* orthorhombic ordered Zr₀.₅Ti₀.₅O₂ [Pmma], -3% (001) biaxial strain: r2SCAN lowest ω_opt(Γ) (< 0 if imaginary) -103.3 cm⁻¹, average high-frequency dielectric constant 4.963, n_avg (long-wavelength limit, mean over directions) 2.228 [experimental value: Zr0.5Ti0.5O2 (Pbcn): refractive index = 2.2 (film, at 500 nm)]
* Hf1 S1 Se1, two-dimensional crystal, uniaxial Δa/a0 = +0.8%, with a the shortest lattice vector: PBE ionization energy 5.73 eV
* monoclinic Co1 Ge6 Ni1 Ru1 [C2/m]: PBE ΔEf -0.13 eV atom⁻¹
* monoclinic Bi2 Br2 Mn1 V1 [Pm]: MS2 (remark: not the ground state) electronic DOS in a window of about ±0.2 eV centered on the Fermi energy 0.444 states/eV per atom, spin polarisation near the Fermi level 36.43 %, largest atomic spin magnetic moment 4.149 Bohr magnetons
* HgZnO2 [R3m]: PET-OMat-S (machine-learned potential) (remark: without LO-TO splitting) highest Γ-point phonon frequency 541 cm⁻¹
* cubic Fe1 Pd1 [Pm3̄m], cell parameters taken from CoFe: r2SCAN magnetic moment per atom 1.68 μB per atom [experimental value: unstrained Fe0.5Pd0.5 (alloy, Fm-3m): saturation moment per atom = 1.604 μB]
* RuPtPdNi [Pmmm]: PET-OMat-S (machine-learned potential) (remark: without LO-TO splitting) highest Γ-point phonon frequency 216 cm⁻¹
* cubic BaZrO₃ [Pm3̄m], [111] axis strained uniaxially by -1%: PBE (remark: doubtful) total (electronic + ionic) dielectric constant 63.6 [experimental value: unstrained BaZrO3 (Pm-3m): static permittivity = 43 (ceramic, at 1 MHz)]
* cubic Ag1 F1 [Pm3̄m]: PBE volume per atom 14.0 Å3/atom [experimental value: Ag1 F1 (Fm-3m): volume = 14.89 Å³/atom (diffraction)]
* monoclinic Al1 Fe1 O6 Sb2 [C2/m]: MACE-MPA-0 (machine-learned potential) volume per atom 12.3 Å3/atom
* tetragonal ordered W₀.₅Mo₀.₅O₃ [P4cc], -1.5% (100) biaxial strain: PBEsol (remark: doubtful) shortest W nearest-neighbour distance 1.755 Å
* tetragonal ordered Sr₀.₅Ba₀.₅HfO₃ [P4/mmm], [110] axis strained uniaxially by -1.5%: LDA theoretical minimum direct band gap 3.633 eV
* AsSbSeTe2 [Cm]: PET-MAD-S 1.6+D3(BJ) (machine-learned potential) volume per atom 28.6 Å3/atom
* rhombohedral Cl6 Ni1 Ti1 [R3], +3% biaxial strain parallel to (0001), zero out-of-plane strain: revPBE largest atomic spin magnetic moment 1.439 Bohr magnetons
* trigonal B3 Ga2 N6 Sc1 [P3m1]: PET-MAD-S 1.6 (machine-learned potential) ΔEf -0.67 eV atom⁻¹
* orthorhombic La3 O8 Pb1 V1 [Cmcm]: PBE+U volume per atom 16.4 Å3/atom [experimental value: volume = 15.94 Å³/atom (100 K, diffraction)]